First-principles data

Within HSE06, Zr4SnPN2 (space group P-6m2) is found to have a calculated band gap of 0.00 eV.
Within r2SCAN, TaCrSrBaO₆ (space group F4̄3m) (remark: not the ground state) is found to have a largest spin moment on one atom of 2.523 μB.
Within r2SCAN+D4+SOC, Cu₂InPSe₄ (space group I4̄2m) is found to have an energy of formation of -0.17 eV per atom.
ZnLuLaCa (space group I4/mmm) was studied in PBEsol, where its density of states within about 0.2 eV of the Fermi level equals 1.141 states/eV per atom, its shear modulus (Hill average) equals 22.03 GPa, its Young's modulus (Hill average) equals 54.36 GPa, its elastic constant C11 equals 68.04 GPa, its elastic constant C12 equals 22.78 GPa and its elastic constant C13 equals 21.16 GPa.
Ti4WRu (space group P4/mmm) was studied in r2SCAN, where its density of states within about 0.2 eV of the Fermi level equals 1.432 states/eV per atom, its Drude plasma energy (mean over directions) equals 4.621 eV, its Drude plasma energy (in the basal plane) equals 5.153 eV, its Drude plasma energy (along c) equals 3.311 eV, its resistivity times mean free path, ρλ (mean over directions) equals 7.249 10⁻¹⁶ Ω m² and its resistivity times mean free path, ρλ (in the basal plane) equals 5.836 10⁻¹⁶ Ω m².
TaRhCo (space group P63/mmc) was studied in PET-OMat-S (machine-learned potential), where its volume equals 14.0 Å³ per atom.
Within r2SCAN, Cd₂Hg₃Se₅ (space group R3m) (same cell size and shape as Hg₃Zn₂Se₅) (remark: without LO-TO splitting) is found to have a top optical phonon of 215 cm⁻¹.
AlGaIn₂Sb₃As (space group P1) was studied in HSE06, where its calculated smallest direct gap equals 0.807 eV.
Ca₂BeO₃ (space group Imm2) was studied in PBEsol, where its bulk modulus equals 103 GPa.
Within vdW-DF3-opt2, NbAs (niobium monoarsenide) (space group I4₁md) is found to have a volume of 17.4 Å³ per atom. In experiments on NbAs (I41md), the volume is 17.39 Å³/atom (diffraction).
Within PET-OMat-S (machine-learned potential), AgCuCdSnSe3S (space group P1) is found to have a shear modulus (Hill average) of 16.96 GPa, a Young's modulus (Hill average) of 45.67 GPa, a highest zone-centre vibration of the computed cell of 277.6 cm⁻¹, an energy of mixing from AgCuCdSnSe4 and AgCuCdSnS4 in the I-4 structure of 1.521 meV/atom, a Poisson's ratio (Hill average) of 0.346 and a longitudinal speed of sound in a polycrystal of 3.674 km/s.
InScY₂O (space group P4/mmm) was studied in MACE-MPA-0 (machine-learned potential), where its volume equals 21.0 Å³ per atom.
Pt (space group P63/mmc) was studied in PET-OMAD-S (machine-learned potential), where its volume equals 15.0 Å³ per atom. In the lab, Pt (Fm-3m) shows a volume of 15.09 Å³/atom (diffraction).
Within PET-OMAD-S (machine-learned potential), AuRu₂Y₃ (space group P4/mmm) (uniaxial strain ε = -1.5% along [100]) is found to have an energy relative to the unstrained cell of 1.804 meV/atom and a uniaxial stress, positive in tension of -1.947 GPa.
Within r2SCAN+D3(BJ), AgKO₂ (space group C2/c) is found to have a lowest optical phonon at the zone centre (negative if imaginary) of 101.0 cm⁻¹, a mean electronic relative permittivity of 3.827 and a long-wavelength refractive index (mean over directions) of 1.956.
Within OFR2, ZnPdZrMg (space group F4̄3m) is found to have an energy of formation of -0.48 eV per atom.
Within PBEsol, CaLaIrCu (space group Amm2) is found to have a density of states within about 0.2 eV of the Fermi level of 0.565 states/eV per atom, a mean Fermi velocity of 4.019 10⁵ m/s, a shear modulus (Hill average) of 29.07 GPa, a Young's modulus (Hill average) of 76.15 GPa, a Poisson's ratio (Hill average) of 0.310 and a longitudinal speed of sound in a polycrystal of 3.641 km/s.
Within r2SCAN, MoCr₂V₂ (space group Amm2) is found to have a density of 7.784 g/cm³, a mean distance to the nearest neighbour of 2.533 Å, a lattice constant a of 4.180 Å, a lattice constant b of 4.167 Å, a lattice constant c of 14.79 Å and a mean distance from Cr to its 8 nearest neighbours of 2.547 Å.
AlRhTiMg (space group F4̄3m) was studied in LDA, where its volume equals 14.6 Å³ per atom.
LiGaSe2 (space group I-42d) was studied in mBEEF, where its energy of formation equals -1.02 eV per atom.
CdAgLaSb₂ (space group P3m1) (+4.5% [112̄0]/[11̄00] shear strain) was studied in SCAN, where its calculated band gap equals 0.29 eV.
Within PBEsol, CuAuAgSbS₄ (space group P222) is found to have an energy of formation of 0.15 eV per atom.
GaIr₂Mn (space group P4/mmm) was studied in PBEsol+DMFT, where its largest lasting moment of a d shell in the paramagnet equals 3.584 μB and its largest instantaneous moment of a d shell equals 3.746 μB.
Zn₂HgCd₃Se₆ (space group P1) was studied in CAM-B3LYP (remark: doubtful: it includes the strain energy of another functional's geometry), where its energy of mixing from Cd2ZnSe3 and Hg2ZnSe3 in the Imm2 structure equals 0.195 meV/atom.
SnCuYS₃ (space group Ama2) was studied in SevenNet-l3i5 (machine-learned potential), where its bulk modulus equals 40 GPa.
Au2NiIn (space group I-4m2) was studied in WC, where its calculated band gap equals 0.00 eV.
BeHg₃Se₂Te₂ (space group R3m) was studied in r2SCAN, where its density of states within about 0.2 eV of the Fermi level equals 0.036 states/eV per atom.
FePtCo (space group Imm2) was studied in PET-OMat-S (machine-learned potential) (remark: without LO-TO splitting), where its top optical phonon equals 243 cm⁻¹.
Cr₂NbC₂ (space group R3̄m) (+1.5% [11̄00] uniaxial strain, lateral dimensions fixed) was studied in PBEsol, where its density of states within about 0.2 eV of the Fermi level equals 0.937 states/eV per atom, its energy relative to the unstrained cell equals 3.405 meV/atom and its uniaxial stress, positive in tension equals 6.705 GPa.
beta-vanadia (space group P2₁/m) (uniaxial strain ε = -1.2% along [100]) was studied in PET-MAD-S 1.6+D3(BJ) (machine-learned potential) (remark: without LO-TO splitting), where its top optical phonon equals 1058 cm⁻¹. Measurements on unstrained V2O5 (P21/m) find a highest zone-centre phonon of 1017 cm⁻¹ (powder, Raman spectroscopy).
Within WC, IrTaSi (space group F4̄3m) (under biaxial strain of -2.25% in the (001) plane, other dimensions fixed) is found to have an energy relative to the unstrained cell of 29.54 meV/atom and a mean in-plane stress, positive in tension of -12.37 GPa.
AlIn₂PAs₂ (space group Cm) was studied in SevenNet-l3i5+D3(BJ) (machine-learned potential), where its volume equals 25.6 Å³ per atom.